DFT results

| Compound | Space group | System | Theory | Remark | Result | experiment |
|---|---|---|---|---|---|---|
| TiWRu3Co3 | P4mm | neutral Ti-on-Co antisite (next to 6 Co, 2 Ru, 2 Ti and 2 W), 32-atom cell | GGA-PBEsol | - | electronic density of states near the Fermi level (within about 0.4 eV) 1.070 states/eV per atom | - |
| Ta2WMoC4 (11-20) surface | P3m1, #156 | d_slab = 4.4 Å | optB88-vdW | - | electron work function 4.50 eV | - |
| Hf2Ti3Al2C3 | R-3m, #166 | neutral point defect Al_{Ti} (6-fold site), 40-atom host supercell, chemical potentials taken from the elemental phases | GGA-PBEsol | - | formation energy E_f 3.01 eV | - |
| RuIr | Pmma | (001) surface, 4.7 Å film | HSE | doubtful | electronic density of states near the Fermi level (within about 0.2 eV) 0.743 states/eV per atom | - |
| Co2Pt7 | Fmmm, #69 | - | HSE | - | total magnetic moment per atom 0.67 μB/atom | - |
| K3CrO8 | I-42m | - | B3PW91 | - | computed largest energy gap near the Fermi level 4.221 eV; computed HOMO-LUMO energy gap ΔEHL 4.221 eV; largest atomic spin magnetic moment 1.309 μB | - |
| La2PtPdP2 | P-6m2 | neutral La vacancy, 24-atom cell | GGA-PBEsol | - | electronic density of states near the Fermi level (within about 0.4 eV) 0.373 states/eV per atom | - |
| Nb4GeSe8 | P-1, #2 | - | LDA | - | electronic density of states near the Fermi level (within about 0.4 eV) 0.525 states/eV per atom | - |
| Ga5AlP5Sb | Pmm2, #25 | point defect Sn_{P} (site 2 of 5), site fraction 1/20 | LDA | doubtful | total spin magnetic moment of the cell 0.000 μB; largest atomic spin magnetic moment 0.000 μB | - |
| molybdenum ditelluride | P-6m2, #187 | sheet, 2 ML | HSE | - | computed direct band gap 1.475 eV; hole effective mass mh* harmonically averaged over directions 0.555 m₀ | bulk MoTe2 (P63/mmc): smallest direct gap = 1.06 eV (spectroscopic ellipsometry) |
| ZrSnSe4 | - | neutral Se vacancy (site 1 of 3) in a sheet, 36-atom cell, from the pure elements | SevenNet-l3i5 (machine-learned potential) | - | formation energy E_f 1.80 eV | - |
| V7Rh | Im-3m, #229 | point defect Fe_{Rh}, site fraction 1/4 | r²SCAN+rVV10 | - | electronic density of states near the Fermi level (within about 0.4 eV) 1.182 states/eV per atom | - |
| SrAg6Zn6 | C2/m, #12 | neutral point defect V_{Zn} (site 1 of 2), 26-atom host supercell, chemical potentials taken from the elemental phases | MACE-MPA-0 (machine-learned potential) | - | formation energy E_f 0.76 eV | - |
| Mg4TiPt5 (110) surface | P4/mmm, #123 | d_slab = 4.1 Å | r²SCAN | - | electronic density of states near the Fermi level (within about 0.2 eV) 0.497 states/eV per atom | - |
| SrCaAuAl (110) surface | Amm2, #38 | d_slab = 7.8 Å | GGA-PBEsol | - | electronic density of states near the Fermi level (within about 0.2 eV) 0.750 states/eV per atom | - |
| Ge3Se2Te (010) surface | P2_1/m, #11 | d_slab = 4.0 Å | r²SCAN | - | electron affinity (EA) 3.73 eV | - |
| vanadium tetraphosphide (001) surface | C2/c, #15 | d_slab = 10.8 Å | MS1 | - | computed band gap 0.00 eV | - |
| hafnium dioxide (100) surface | Pmn2_1, #31 | d_slab = 8.5 Å | r²SCAN | doubtful: two programs disagree under PBEsol | computed band gap 3.54 eV | bulk HfO2 (monoclinic, P21/c): band gap = 5.7 eV |
| CaAl2Se2Te2 | Cccm, #66 | - | LDA | - | hole effective mass mh* harmonically averaged over directions 0.460 m₀ | - |
| La2AuGa7 | P-4m2, #115 | - | GGA-PBEsol | - | electronic density of states near the Fermi level (within about 0.4 eV) 0.303 states/eV per atom | - |
| Ca6S5 (010) surface | C2/m, #12 | d_slab = 6.0 Å | SOGGA | - | surface energy γ 1.05 J/m^2 | - |
| Sr2InSbO6 | C2/m | - | r²SCAN | - | lattice constant a 9.904 angstrom; b 5.730 angstrom; c 5.787 angstrom | - |
| NbMnPt14 | P4/mmm, #123 | - | PBEsol+DMFT | - | largest screened d-shell local moment in the paramagnetic phase 3.606 μB; largest instantaneous d-shell moment m_inst 3.729 μB | - |
| NbMo2N3 | P6322 | - | LDA | - | electronic density of states near the Fermi level (within about 0.4 eV) 0.450 states/eV per atom | - |
| In2Ga2N3As (11-20) surface | P3m1, #156 | d_slab = 8.9 Å | r²SCAN | - | ionization potential 4.83 eV | - |
| CsPO2H2 | Pnma, #62 | point defect N_{P}, site fraction 1/8 | r²SCAN+rVV10 | - | substitutional energy 5.11 eV | - |
| V12CuGe3 | Pmmm, #47 | - | HSE | - | electronic density of states near the Fermi level (within about 0.4 eV) 0.873 states/eV per atom | - |
| Ta2WMo3N4 | P4mm, #99 | - | GGA-PBEsol | - | electronic density of states near the Fermi level (within about 0.2 eV) 0.299 states/eV per atom; G_VRH 184.4 GPa; E_VRH 469.9 GPa; elastic stiffness c11 591.3 GPa; elastic stiffness c12 314.7 GPa; elastic stiffness c13 183.7 GPa | - |
| Au2Zn2Al | Cmc2_1, #36 | - | PET-OMat-S (machine-learned potential) | - | V/N 16.9 Å³/atom | - |
| MgLaSc2Pd4 | R-3m, #166 | point defect Ta_{Sc}, site fraction 1/8 | optB88-vdW | - | electronic density of states near the Fermi level (within about 0.4 eV) 0.665 states/eV per atom | - |
| Fe2Pt3Ni3 | I4122 | - | GGA-PBEsol | - | electronic density of states near the Fermi level (within about 0.4 eV) 0.948 states/eV per atom; spin polarization P close to the Fermi level -52.79 %; largest atomic spin magnetic moment 3.088 μB | - |
| Bi2STeI2 | - | neutral Bi vacancy (next to 3 I, 2 S and 1 Te) in a sheet, 36-atom cell | BLYP | - | total spin magnetic moment of the cell 1 μB; largest atomic spin magnetic moment 0.291 μB | - |